Simulation summary

With r2SCAN+SOC, we obtain for Sn2InAg (space group P4/mmm) a mean atomic volume of 24.3 Å³ per atom.

With TM, we obtain for β-tellurium(VI) oxide (-3% (0001) biaxial strain) a mean atomic volume of 11.0 Å³ per atom. When unstrained TeO3 (R-3c) is measured, the volume is 11.27 Å³/atom (diffraction).

Calculations on ThLiNSe (space group R-3m) with optB88-vdW yield a mean atomic volume of 19.2 Å³ per atom.

Calculations on NiLi7 (space group Fm-3m) with DFT-LDA yield a mean atomic volume of 15.0 Å³ per atom.

With WC, we obtain for fluorite-type Sn2Pt a mean atomic volume of 22.5 Å³ per atom. As measured, it has a volume of 22.19 Å³/atom (diffraction).

With rVV10, we obtain for O1-NiO2 (space group P-3m1) (+0.8% uniaxial strain along [1-100]) (remark: doubtful: it relaxed to a cell whose proportions differ from the given one's by over 8%) a mean atomic volume of 10.0 Å³ per atom.

With r²SCAN, we obtain for ScHf3C2S2 (space group P3m1) a mean atomic volume of 15.0 Å³ per atom.

With HSE, we obtain for Ga6InP5As2 (space group R3m) a mean atomic volume of 21.8 Å³ per atom.

With r²SCAN, we obtain for Ga2Sc2BN5 (space group Imm2) a mean atomic volume of 11.3 Å³ per atom.

With PET-OMAD-S (machine-learned potential), we obtain for Sr2CaSb2 (space group P-3m1) a mean atomic volume of 35.4 Å³ per atom.

With DFT-LDA, we obtain for ordered PtS1.25Te0.75 (space group P3m1) a mean atomic volume of 20.6 Å³ per atom.

With PET-MAD-S 1.6 (machine-learned potential), we obtain for VTi3Zr2O2 (space group Imm2) (-1.2% strain applied along the [010] axis) a mean atomic volume of 14.4 Å³ per atom.

With GGA-PBEsol, we obtain for strontium metavanadate (space group C2/m) (+2.4% (010) biaxial strain) a mean atomic volume of 13.4 Å³ per atom. In the lab, unstrained SrV2O6 (Pnma) shows a volume of 12.49 Å³/atom (diffraction).

Calculations on vanadium aluminium carbide MAX phase (space group P63/mmc) with SOGGA yield a mean atomic volume of 11.6 Å³ per atom.

Calculations on MgGa2GeN4 (space group I-42m) with r²SCAN yield a mean atomic volume of 11.6 Å³ per atom.

With GGA-PBEsol, we obtain for AlIn3PAs3 (space group Pmm2) (under an applied pressure of 4 GPa) a mean atomic volume of 24.6 Å³ per atom.

Calculations on AuAgK6O2 (space group P-6m2) with r²SCAN yield a mean atomic volume of 31.3 Å³ per atom.

Calculations on RhNaRb2I4Br2 (space group C2/m) with optB88-vdW yield a mean atomic volume of 37.0 Å³ per atom.

With r²SCAN, we obtain for GaMg3N (space group Pm-3m) a mean atomic volume of 15.5 Å³ per atom.

With vdW-DF3-opt2, we obtain for Ir3Si (space group I4/mcm) a mean atomic volume of 13.8 Å³ per atom.

With GGA-PBEsol, we obtain for NiCo2RuSi8 (space group P4/mmm) (+2% (001) biaxial strain) a mean atomic volume of 13.3 Å³ per atom.

With SOGGA, we obtain for ZnNiNa2O4 (space group P2/m) a mean atomic volume of 10.1 Å³ per atom.

Calculations on Ru2MoNb3 (space group Cmmm) with r²SCAN yield a mean atomic volume of 16.0 Å³ per atom.

Calculations on InGaBAlP4 (space group Pm) (-1.2% strain applied along the [001] axis) with r²SCAN yield a mean atomic volume of 19.2 Å³ per atom.

Calculations on PdAuSn (space group I4mm) with optB88-vdW yield a mean atomic volume of 19.4 Å³ per atom.

Calculations on Zr2N2Se (space group P63/mmc) with r²SCAN yield a mean atomic volume of 15.3 Å³ per atom.

With HSE03, we obtain for Sn4STe3 (space group C2/m) a mean atomic volume of 30.1 Å³ per atom.

Calculations on Mg2Hf2AsP3 (space group Pm) (at 6 GPa) with r2SCAN+D3(BJ) yield a mean atomic volume of 17.8 Å³ per atom.

With optB88-vdW, we obtain for Ti3Se4Te2 (space group P3m1) a mean atomic volume of 24.0 Å³ per atom.

Calculations on Au6NbTa2 (space group R-3m) with GGA-PBEsol yield a mean atomic volume of 16.8 Å³ per atom.

Calculations on zinc hexafluorostannate (space group R-3) with r²SCAN yield a mean atomic volume of 11.2 Å³ per atom.

With r2SCAN+D3(BJ)-ATM, we obtain for A15 niobium stannide (space group Pm-3n) a mean atomic volume of 18.5 Å³ per atom. In the lab, it shows a volume of 18.49 Å³/atom (diffraction).